Simulation summary

## hexagonal yttrium(III) oxide in P-3m1, No. 164
MS2 results
volume: 13 Å³/atom
measured: Y2O3 (Ia-3): volume 14.90 Å³/atom (295 K, diffraction)

## Y4Al4Ge3Si in Amm2, No. 38, +1% biaxial strain in the (001) plane
PBEsol results
volume: 20 Å³/atom

## MnReS4 in P-1, No. 2, -2.25% uniaxial strain along [001]
PBE+D3(BJ) results
volume: 17 Å³/atom

## Cd5HgSTe5 in Cm, No. 8
PBEsol results
volume: 33 Å³/atom

## NaCl-type thallous iodide, +1% biaxial strain in the (001) plane
PBE results
volume: 46 Å³/atom
measured: unstrained TlI (Pm-3m): volume 36.99 Å³/atom (diffraction)

## CdZnGa4O8 in C2/m, No. 12, -1% biaxial strain in the (001) plane
PBE results
volume: 11 Å³/atom

## NaCl-type yttrium monophosphide
PBE results
volume: 23 Å³/atom
measured: volume 22.57 Å³/atom (diffraction)

## K4HI3 in P4/mmm, No. 123
PBE+D3 results
volume: 41 Å³/atom